Simulation summary

Sr3V2O7 (space group I4/mmm) | r2SCAN+U | largest atom-resolved magnetic moment: 0.76 μB | μ<sub>0M</sub>: 0.00 T | energy of the lowest non-ferromagnetic order relative to the ferromagnetic state: -2.4 meV per magnetic atom
La<sub>2</sub>In (space group P-6m2, no. 187) | r2SCAN | largest atom-resolved magnetic moment: 0.34 μB | μ<sub>0M</sub>: 0.00 T | magnitude of the spin polarisation P at the Fermi energy: 0.00 % | energy of the lowest non-ferromagnetic order relative to the ferromagnetic state: -9 meV per magnetic atom
CoSeO4·5H2O (space group P-1) | r2SCAN+U (remark: the magnetic order is undecided) | largest atom-resolved magnetic moment: 2.64 μB | μ<sub>0M</sub>: 0.18 T | energy of the lowest non-ferromagnetic order relative to the ferromagnetic state: 0.0 meV per magnetic atom
Cr5Al8 (space group R3m) | r2SCAN | largest atom-resolved magnetic moment: 2.87 μB | μ<sub>0M</sub>: 0.11 T | magnitude of the spin polarisation P at the Fermi energy: 19 %
Sr<sub>2</sub>Fe<sub>2</sub>Si<sub>2</sub>C (space group C2/m, no. 12) | r2SCAN | largest atom-resolved magnetic moment: 1.26 μB | μ<sub>0M</sub>: 0.00 T | magnitude of the spin polarisation P at the Fermi energy: 0.00 % | energy of the lowest non-ferromagnetic order relative to the ferromagnetic state: -31 meV per magnetic atom
TaMo<sub>2</sub>O<sub>6</sub> (space group P4<sub>2</sub>/mnm, no. 136) | r2SCAN | largest atom-resolved magnetic moment: 1.00 μB | μ<sub>0M</sub>: 0.00 T | energy of the lowest non-ferromagnetic order relative to the ferromagnetic state: -71 meV per magnetic atom
ZrFe4As2 (space group P42/mnm) | r2SCAN | largest atom-resolved magnetic moment: 2.63 μB | μ<sub>0M</sub>: 1.16 T | magnitude of the spin polarisation P at the Fermi energy: 52 % | energy of the lowest non-ferromagnetic order relative to the ferromagnetic state: 53 meV per magnetic atom
BiTiRuO<sub>6</sub> (space group P312, no. 149) | r2SCAN | largest atom-resolved magnetic moment: 1.54 μB | μ<sub>0M</sub>: 0.00 T | energy of the lowest non-ferromagnetic order relative to the ferromagnetic state: -36 meV per magnetic atom
fcc Co | r2SCAN | largest atom-resolved magnetic moment: 1.95 μB | μ<sub>0M</sub>: 1.98 T | magnitude of the spin polarisation P at the Fermi energy: 59 % | energy of the lowest non-ferromagnetic order relative to the ferromagnetic state: 267 meV per magnetic atom; vs observed: saturation magnetisation = 1.759 T (γ); Co (cubic close-packed (fcc), nanocrystalline, Fm-3m): ordered moment = 1.8 μB (film, 21.6 nm, for Co, 300 K, SQUID magnetometry)
Fe<sub>5</sub>Al<sub>4</sub>Si (space group P4/mmm, no. 123) | r2SCAN (remark: the magnetic order is undecided) | largest atom-resolved magnetic moment: 2.56 μB | μ<sub>0M</sub>: 0.26 T | magnitude of the spin polarisation P at the Fermi energy: 22 % | energy of the lowest non-ferromagnetic order relative to the ferromagnetic state: -44 meV per magnetic atom
Mn<sub>3</sub>Ni<sub>9</sub>Ga<sub>4</sub> (space group P4/mmm, no. 123) | r2SCAN | largest atom-resolved magnetic moment: 3.62 μB | μ<sub>0M</sub>: 0.95 T | magnitude of the spin polarisation P at the Fermi energy: 0.00 % | energy of the lowest non-ferromagnetic order relative to the ferromagnetic state: 24.3 meV per magnetic atom
BaRu<sub>2</sub>O<sub>6</sub> (space group P-31m, no. 162) | r2SCAN | largest atom-resolved magnetic moment: 1.38 μB | μ<sub>0M</sub>: 0.00 T | energy of the lowest non-ferromagnetic order relative to the ferromagnetic state: -254 meV per magnetic atom
NaV<sub>3</sub>O<sub>7</sub> (space group C2, no. 5) | r2SCAN (remark: the magnetic order is undecided) | largest atom-resolved magnetic moment: 1.35 μB | μ<sub>0M</sub>: 0.17 T | energy of the lowest non-ferromagnetic order relative to the ferromagnetic state: 3 meV per magnetic atom
CaLaFeWO6 (space group P1) | r2SCAN+U | largest atom-resolved magnetic moment: 3.42 μB | μ<sub>0M</sub>: 0.00 T | energy of the lowest non-ferromagnetic order relative to the ferromagnetic state: -30 meV per magnetic atom
La<sub>2</sub>Mn<sub>3</sub>Cu<sub>9</sub>Sb<sub>7</sub> (space group P-6, no. 174) | r2SCAN (remark: the magnetic order is undecided) | largest atom-resolved magnetic moment: 4.19 μB | μ<sub>0M</sub>: 0.14 T | magnitude of the spin polarisation P at the Fermi energy: 18 % | energy of the lowest non-ferromagnetic order relative to the ferromagnetic state: -74 meV per magnetic atom
Fe<sub>3</sub>C (space group P6<sub>3</sub>22, no. 182) | r2SCAN | largest atom-resolved magnetic moment: 2.31 μB | μ<sub>0M</sub>: 2.00 T | magnitude of the spin polarisation P at the Fermi energy: 45 % | energy of the lowest non-ferromagnetic order relative to the ferromagnetic state: 27 meV per magnetic atom; vs observed: Fe3C (Pnma): saturation magnetisation = 1.5 T
CoAs<sub>2</sub>O<sub>6</sub> (space group P-31m, no. 162) | r2SCAN+U | largest atom-resolved magnetic moment: 2.67 μB | μ<sub>0M</sub>: 0.00 T | energy of the lowest non-ferromagnetic order relative to the ferromagnetic state: -7 meV per magnetic atom; vs observed: ordered moment = 2.66 μB (for Co, low-temperature neutron powder diffraction)
FePt<sub>3</sub> (space group P-6m2, no. 187) | r2SCAN | largest atom-resolved magnetic moment: 3.25 μB | μ<sub>0M</sub>: 0.76 T | magnitude of the spin polarisation P at the Fermi energy: 7 % | energy of the lowest non-ferromagnetic order relative to the ferromagnetic state: 20.9 meV per magnetic atom; vs observed: FePt3 (disordered fcc, Fm-3m): saturation moment per atom = 1 μB (disordered by cold working, low temperature); FePt3 (phase not stated): ordered moment = 3.3 μB (for Fe)
TiMoN<sub>2</sub> (space group P-6m2, no. 187) | r2SCAN (remark: the magnetic order is undecided) | largest atom-resolved magnetic moment: 0.16 μB | μ<sub>0M</sub>: 0.10 T | magnitude of the spin polarisation P at the Fermi energy: 24 % | energy of the lowest non-ferromagnetic order relative to the ferromagnetic state: 0.2 meV per magnetic atom
Nd<sub>3</sub>RuO<sub>7</sub> (space group Amm2, no. 38) | r2SCAN (remark: 4f moments left out) | largest atom-resolved magnetic moment: 1.52 μB | μ<sub>0M</sub>: 0.00 T | energy of the lowest non-ferromagnetic order relative to the ferromagnetic state: -5.9 meV per magnetic atom; vs observed: Nd3RuO7 (low-temperature monoclinic, P21/m): ordered moment = 2.86 μB (for Ru, 1.5 K, powder neutron diffraction)
FeSeO<sub>4</sub> (space group Cmcm, no. 63) | HSE06 | largest atom-resolved magnetic moment: 3.45 μB | μ<sub>0M</sub>: 0.00 T | energy of the lowest non-ferromagnetic order relative to the ferromagnetic state: -8 meV per magnetic atom
CaCrF<sub>6</sub> (space group R-3, no. 148) | HSE06 | largest atom-resolved magnetic moment: 1.62 μB | μ<sub>0M</sub>: 0.00 T
Ba<sub>2</sub>FeO<sub>3</sub>Br (space group P4/nmm, no. 129) | r2SCAN+U+rVV10 | largest atom-resolved magnetic moment: 3.75 μB | μ<sub>0M</sub>: 0.00 T | energy of the lowest non-ferromagnetic order relative to the ferromagnetic state: -148 meV per magnetic atom
Fe<sub>3</sub>Ni<sub>8</sub> (space group C2/m, no. 12) | r2SCAN | largest atom-resolved magnetic moment: 3.12 μB | μ<sub>0M</sub>: 1.41 T | magnitude of the spin polarisation P at the Fermi energy: 66 % | energy of the lowest non-ferromagnetic order relative to the ferromagnetic state: 39 meV per magnetic atom